Computed values

According to vdW-DF2, Hf substituting for Ti in K2TiO3 in Cmcm (1 in 6) (remark: doubtful: it includes the strain energy of another functional's geometry) has a substitution energy of -0.57 eV.
According to DFT (PBEsol), a Li substitutional on Hg (site 6 of 7) in Hg7Se3Te4 in Cm (1/21 substitution) has a calculated gap between filled and empty levels of 0.000 eV.
At the MACE-MPA-0 (machine-learned potential) level, a neutral Te-on-Mn antisite in a sheet of TaMnTe2 (32-atom cell, from the pure elements) shows a formation energy of 1.39 eV.
At the HSE06 hybrid DFT level, the (0 1 0) face of Zn2Ir3Fe in Cmmm (19.0 Å thick film) (remark: doubtful: it includes the strain energy of another functional's geometry) shows a surface energy of 2.43 J/m2.
According to r2SCAN meta-GGA, the (10-10) face of Zr8NO2 in P-3m1 (5.8 Å thick film) has a density of states within about 0.2 eV of the Fermi level of 1.010 states/eV per atom.
According to HSE06 hybrid DFT, the (10-10) face of AgPt2Mg6 in P-3m1 (8.0 Å thick film) (remark: doubtful: it includes the strain energy of another functional's geometry) has a surface energy of 1.07 J/m2.
According to r2SCAN meta-GGA, the (1 1 0) face of SnHgCu2S4 in Pmn21 (10.1 Å thick film) has a mean distance to the nearest neighbour of 2.295 Å, a distance between the film's outermost nuclei of 9.464 Å and a shortest distance between two atoms of 2.197 Å.
According to MACE-MPA-0 (machine-learned potential), a neutral He interstitial defect in Rh (elemental rhodium) in Fm-3m (27-atom supercell, elemental reference states) has a formation energy of 0.43 eV.
According to DFT (PBEsol), a Pt substitutional on Au (next to 3 Mg and 6 Sc) in AuScMg in P-62m (1/9 substitution) has a density of states within about 0.4 eV of the Fermi level of 0.811 states/eV per atom.
At the BEEF-vdW level, the (1 0 0) face of HgCdSSe in Pmn21 (8.5 Å thick film) shows a calculated band gap of 1.24 eV.
At the HSE06 hybrid DFT level, a Br substitutional on Se in ScSe (scandium monoselenide) in P-6m2 (1/18 substitution) shows a density of states within about 0.4 eV of the Fermi level of 0.857 states/eV per atom.
According to r2SCAN meta-GGA, PtPd3Si8 in C2/m has a mean distance from Pt to its 8 nearest neighbours of 2.550 Å and a mean distance from Pd to its 8 nearest neighbours of 2.548 Å.
According to r2SCAN+SOC, a neutral Lu-site vacancy in Ag4Lu in C2/m (30-atom cell, Ag-rich growth conditions) (remark: doubtful: it includes the strain energy of another functional's geometry) has a formation energy of 1.27 eV.
At the r2SCAN meta-GGA level, S substituting for Sb in Ga5PAs3Sb in Cm (1 in 5) shows a lattice constant a of 13.36 Å, a lattice constant b of 4.034 Å, a lattice constant c of 9.882 Å, a mean distance from the doped site to its 4 nearest neighbours of 2.490 Å and a change in volume per atom of -0.433 %.
At the DFT-LDA level, an As substitutional on Se in In5AgS4Se4 in P-42m (1/8 substitution) (remark: doubtful: it includes the strain energy of another functional's geometry) shows a substitution energy of 1.22 eV.
According to HSE06 hybrid DFT, the (1 0 1) face of delta′-dititanium nitride in I41/amd (7.4 Å thick film) (remark: doubtful: it includes the strain energy of another functional's geometry) has a surface energy of 2.67 J/m2.
According to PET-OMat-S (machine-learned potential), Ga6NiCo5 in Cmmm has a shear modulus (Hill average) of 43.47 GPa, a Young's modulus (Hill average) of 119.9 GPa, a Poisson's ratio (Hill average) of 0.379, a longitudinal speed of sound in a polycrystal of 5.022 km/s, a transverse speed of sound in a polycrystal of 2.215 km/s and an elastic Debye temperature of 324.7 K.
According to HSE06 hybrid DFT, Cs3GeF7 in P4/mbm has a lattice constant a of 8.517 Å and a lattice constant c of 6.276 Å. As measured, it has a = 8.402, c = 6.253 Å (diffraction).
At the rVV10 level, an ultrathin sheet of CoI3 in R-3 (N = 2 layers) shows an electron affinity of 4.82 eV.
According to r2SCAN meta-GGA, Al3Pd2IrY3 in P-62m has a formation energy of -0.95 eV/atom.
According to r2SCAN meta-GGA, the (11-20) face of CoFe4Mn2 in R3m (6.1 Å thick film) has a work function of 3.82 eV.
According to DFT (PBEsol), FeMn in P-3m1 has a density of states within about 0.4 eV of the Fermi level of 1.162 states/eV per atom and an energy of mixing from Fe and Mn in the P6/mmm structure of -42.02 meV/atom.
According to r2SCAN meta-GGA, delta-vanadium(III) nitride has a lattice constant a of 4.106 Å, a density of 6.230 g/cm³, a mean distance to the nearest neighbour of 2.053 Å and a mean distance from V to its 6 nearest neighbours of 2.053 Å. Experiment gives it a = 4.139 Å (face centred cubic) and a density of 6.102 g/cm³ (NaCl type, X-ray density).
According to DFT-LDA, a neutral B interstitial defect in Al2Zn3Ag2 in C2/m (28-atom supercell, elemental reference states) (remark: doubtful: it includes the strain energy of another functional's geometry) has a formation energy of 1.39 eV.